Computed values

tetragonal barium peroxide (space group I4/mmm, tetragonal) by r2SCAN, harmonic → lowest optical phonon at Γ (negative if imaginary) by r2SCAN 169 cm⁻¹, highest phonon at Γ without the LO shift by r2SCAN 908 cm⁻¹, lowest phonon among the waves that double the cell (negative if imaginary) by r2SCAN 64 cm⁻¹, most imaginary phonon (negative, or 0 if there is none) by r2SCAN 0 cm⁻¹, top of the phonon spectrum by r2SCAN 912 cm⁻¹, mean phonon frequency by r2SCAN 251 cm⁻¹ [lab value: highest zone-centre phonon = 843 cm⁻¹ (powder, Raman)]
As1 Na1 Zn1 (space group P4/nmm, tetragonal), elements: As and Zn by r2SCAN meta-GGA → energy of the cheapest swap of As and Zn 3.53 eV
Ag2HgGeTe2S2 (space group Pmn21) by HSE06 hybrid DFT → calculated band gap 1.16 eV
Th2S3-type titanium(III) oxide by r2SCAN meta-GGA → elongation of the equilibrium shape 1.069, flatness of the equilibrium shape 1.03, share of the equilibrium shape on its main form of face 27 %, mean surface energy of the equilibrium shape 1.58 J/m², formation energy of a 5 nm particle -3.050 eV per atom, sphericity of the equilibrium shape 0.94
Pd3Te4 (space group P-3m1) by r2SCAN meta-GGA → bulk modulus 75 GPa
TlPaO3 (space group Pm-3m), neutral O vacancy by r2SCAN meta-GGA → change of the net moment by a vacancy 0.00 μB
β-Li3PO4 (space group Pmn21) by r2SCAN meta-GGA → density 2.51 g/cm³, energy above competing phases -151 meV/atom, cohesive energy 5.02 eV/atom [lab value: density = 2.46 g/cm³ (lithiophosphate, measured specific gravity)]
Ag16In8Al8TeSe31 (space group P1) by HSEsol → calculated band gap with spin-orbit coupling 1.43 eV, density 5.49 g/cm³, energy above competing phases 4 meV/atom